Calculated properties

| Compound | Symmetry | Case | observed | Method | Remark | Result |
|---|---|---|---|---|---|---|
| Cr₃RhN | #221 | - | - | GGA-PBEsol | - | largest local moment 1.02 μ_B; J_s 0.08 T; modulus of the electron spin polarization P(E_F) 8 %; energy of the lowest non-ferromagnetic order relative to the ferromagnetic state -15 meV per magnetic atom |
| OsPt₃Si₄(011) slab | #6 | - | - | RPBE | - | DFT (RPBE) adsorption energy for H* -0.741 eV; RPBE E_ad(CO) -1.32 eV; H adsorption energy minus CO adsorption energy (RPBE) 0.58 eV |
| tetragonal spinel lithium zinc niobate | #95 | - | - | derived from HSE06, and from the study of self-trapping (r2SCAN, with the carrier's self-interaction removed), with any spin-orbit correction | - | theoretical self-trapped electron level above the VBM (any SOC correction included in the gap) 3.51 eV |
| Sr₃Hf₂O₇ | #68 | - | - | DD-r2SCANH with spin-orbit coupling | - | theoretical band gap E_g 6.9 eV |
| Cu₂GeTe₂S | #9 | - | - | r2SCAN meta-GGA | - | E_f -0.2 eV atom⁻¹ |
| CaGaP | #62 | - | - | r2SCAN+rVV10 | - | shear modulus G 39 GPa; tensile modulus 95 GPa |
| Cs₃Hg₂MnCl₉ | #164 | - | - | HSE06+D3 | - | magnetic moment 0.0 μB per atom |
| Zr4Ga2S | Pbam | - | - | r2SCAN meta-GGA | - | mean atomic volume 21 A^3/atom |
| CoTi2O5 | Cmcm | (023) surface | - | HSE06, as a correction to r2SCAN+rVV10 | about 0.4 eV less on a face of like energy | ionisation potential at the HSE06 level 6.88 eV; hybrid-functional (HSE06) electron affinity at the most stable facet 3.80 eV |
| GaSb₂Te₂Cl₄ | #2 | - | - | HSE06 hybrid DFT | - | theoretical E_g (direct) 1.38 eV |
| MgMnTe₂ | #164 | - | - | r2SCAN+rVV10 | - | largest local moment 4.45 μ_B; J_s 0.00 T; energy of the lowest non-ferromagnetic order relative to the ferromagnetic state -15 meV per magnetic atom |
| CsFe(SO₄)₂ | #147 | - | - | r2SCAN+U | - | relative volume change on filling with lithium 5.6 %; average open-circuit voltage (OCV) for Li insertion 3.05 V; energy above competing phases after full Li insertion 18 meV/atom; average binding energy per Li atom in the voids 3.05 eV |
| ScNbSi | Pnma | - | - | r2SCAN meta-GGA | the magnetic order is undecided | largest local moment 0.18 μ_B; J_s 0.12 T; modulus of the electron spin polarization P(E_F) 16 %; energy of the lowest non-ferromagnetic order relative to the ferromagnetic state 0.0 meV per magnetic atom |
| Ge₃As₂Te₆(0001) slab | #166 | - | - | r2SCAN+D4 | - | surface energy 0.1 J/m2 |
| thallium monofluoride | #221 | - | - | G₀W₀@r2SCAN | - | theoretical G₀W₀ gap 2.68 eV |
| Ag₂MgSiTe₄ | #82 | - | - | derived from a search for surface states (r2SCAN+rVV10) | a learned potential puts a cut that couldn't be used 0.07 J/m² lower | surface-to-bulk band gap ratio (semilocal DFT) 63 % |
| BiScO₄ | #13 | - | - | r2SCAN meta-GGA | - | crystallographic density D_x 6.97 g/cc; formation energy ΔE_cp relative to the most competing phases 23 meV/atom; cohesion energy 5.08 eV atom⁻¹ |
| TaReSi | #189 | - | - | r2SCAN+rVV10 | - | E_f -0.5 eV atom⁻¹ |
| TiGeTe₆ | #12 | Pd interstitial (Pdᵢ) | - | the study of a defect (r2SCAN+rVV10, against HSE06's band edges) | - | E_form (mid-gap Fermi level, growth conditions favoring the defect) 0.59 eV; interstitial E_f at E_F = E_g/2 (elemental chemical potential) -0.38 eV |
| trigermanium tetranitride | #159 | - | Ge3N4 (Fd-3m): shear modulus 188 GPa (laser ultrasonics) | r2SCAN+rVV10 | - | shear modulus G 98 GPa; tensile modulus 251 GPa |
| Mg₂HgTe₃(010) slab | #9 | - | - | r2SCAN meta-GGA | - | H₂ adsorption energy ΔE_ads in the molecular state from r2SCAN -0.09 eV |
| Rb2PdF5 | P4/mmm | - | - | r2SCAN+rVV10 | - | mean atomic volume 19 A^3/atom |
| Pb₁₅VS₄₈ | #1 | - | - | r2SCAN+rVV10 | - | shear modulus G 9 GPa; tensile modulus 23 GPa |
| FePt₄ | #87 | - | - | r2SCAN meta-GGA | - | minimum site-exchange energy of two unlike atoms -0.31 eV |